| compound | space group | system | experimental value | theory | remark | result |
|---|---|---|---|---|---|---|
| TiRuPtAl | P4mm | - | - | TPSS | - | formation energy -0.9 eV atom⁻¹ |
| MoO3-II | P21/m | - | MoO3 (Pnma): volume = 12.69 Å³/atom (diffraction) | rev-vdW-DF2 | - | average volume per atom 13 Å³ per atom |
| ordered Cd0.25Hg0.25Zn0.5S | Cm | - | - | Stillinger-Weber (force field) | - | average volume per atom 22 Å³ per atom |
| BaPbZr2O6 | Amm2 | at 12 GPa | - | SCAN | - | calculated VBM–CBM gap 4.1 eV |
| ScSbSeTe2 | - | sheet, +1% uniaxial strain along a shortest lattice vector | - | PBE | doubtful | electron affinity (EA) 5.0 eV |
| wurtzite GaN | P63mc | -0.5% uniaxial strain along [0001] | unstrained GaN (P63mc): band gap = 3.44 eV (direct) | GW (G₀W₀@PBE) | - | calculated VBM–CBM gap 3.1 eV |
| ordered SnGe0.5Si1.5N4 | Pm | uniaxial [001] strain of -2.4% | - | PBE | - | longest Sn bond length in the first coordination shell 2.085 Å; average transverse strain 0.684 % |
| L12 Pt3Ga | - | uniaxial [001] strain of +3% | - | PBE | doubtful | energy difference ΔE with respect to the unstrained lattice 7.814 meV per atom |
| W3Ti5Si6Ge2 | Pmm2 | - | - | PET-MAD-S 1.6 (machine-learned potential) | - | average volume per atom 15 Å³ per atom |
| SrHfZn6Ge3 | P-6 | -0.8% biaxial strain parallel to (0001) | - | PBE | - | electronic density of states near the Fermi level (within about 0.4 eV) 0.244 states/eV per atom |
| ordered FeW0.5Mo0.5O4 | P2 | -1.6% biaxial strain parallel to (010) | - | PBE | - | longest O bond length in the first coordination shell 2.161 Å; lattice strain perpendicular to the (010) planes 1.688 % |
| ordered Cd0.5Hg0.5Se0.25Te0.75 | R3m | -0.75% biaxial strain parallel to (0001) | - | PBE | - | energy difference ΔE with respect to the unstrained lattice 0.788 meV per atom; half-trace of the in-plane stress tensor (compression negative) -0.477 GPa |
| Sb | Pm-3m | - | volume = 31.55 Å³/atom (diffraction) | LDA | - | average volume per atom 28 Å³ per atom |
| Ti2CoSi | F-43m | +2% biaxial strain parallel to (001), zero out-of-plane strain | - | PBE | - | total magnetic moment per atom 0.8 μ_B/atom |
| CuTaS3 | Pnma | +1.5% biaxial strain parallel to (001), zero out-of-plane strain | - | PBEsol | - | energy difference ΔE with respect to the unstrained lattice 3.412 meV per atom; half-trace of the in-plane stress tensor (compression negative) 2.033 GPa |
| MgZnSiO4 | Imma | +1.2% uniaxial strain along [001] | - | PBEsol | - | energy difference ΔE with respect to the unstrained lattice 0.852 meV per atom; uniaxial tensile stress (negative in compression) 2.546 GPa |
| CsCaIBr2 | P4/mmm | - | - | PBE | - | isotropic shear modulus μ (Hill approximation) 9.50 GPa; Young's modulus (Voigt–Reuss–Hill average) 24.18 GPa; C11 39.64 GPa; C12 10.00 GPa; C13 6.88 GPa |
| Rb2TeI6 | Fm-3m | - | - | TPSS | - | calculated smallest valence-to-conduction band gap at the same k-point 1.807 eV |
| L12 FeNi3 | - | +1% biaxial strain parallel to (001) | - | CHGNet 0.3.0 (machine-learned potential) | - | energy difference ΔE with respect to the unstrained lattice 0.657 meV per atom; half-trace of the in-plane stress tensor (compression negative) 0.857 GPa |
| Pb3ZrTi2O9 | P4/mmm | - | - | B3LYP | - | calculated smallest valence-to-conduction band gap at the same k-point 3.365 eV |
| ZrPtSe4 | P-3m1 | -3% [11-20] uniaxial strain, lateral dimensions fixed | - | PBE+D3(BJ) | - | nearest-neighbor distance averaged over all atoms 2.585 Å; smallest first-neighbour distance of platinum 2.498 Å; longest Pt bond length in the first coordination shell 2.511 Å |
| HfPtS4 | P2/m | - | - | SCAN | doubtful: it includes the strain energy of another functional's geometry | formation energy -1.1 eV atom⁻¹ |
| ordered Hf0.5Zr0.25Ti0.25Se2 | I-42m | - | - | GW (G₀W₀@PBE) | - | calculated VBM–CBM gap 1.1 eV |
| ScYAl2O6 | P-3m1 | -1% biaxial strain parallel to (0001) | - | PBE | - | hole eff. mass (directional harmonic avg.) 1.198 m_0; energy difference ΔE with respect to the unstrained lattice 1.967 meV per atom; half-trace of the in-plane stress tensor (compression negative) -2.650 GPa |